MS2 predicts that LaO [Fm-3m, no. 225] has a density of electronic states g(E) within roughly 0.2 eV on either side of the Fermi level of 0.477 states/eV per atom and an avg. Fermi velocity vF of 7.395 10⁵ m/s.

GW (G0W0 from PBE) gives NaNbO3 [P4mm, no. 99] a calculated Eg^dir of 3.944 eV. When NaNbO3 (Pbcm) is measured, the smallest direct gap is 4.45 eV (295 K, spectroscopic ellipsometry).

PBEsol gives ordered Mg0.75Cd0.25O [Pm-3m, no. 221] (at a pressure of 6 GPa) (remark: without LO-TO splitting) a highest-frequency Γ mode without LO–TO splitting of 603 1/cm.

PBE gives cubic O3PbZr [Pm-3m, no. 221] (remark: without LO-TO splitting) a highest-frequency Γ mode without LO–TO splitting of 520 1/cm.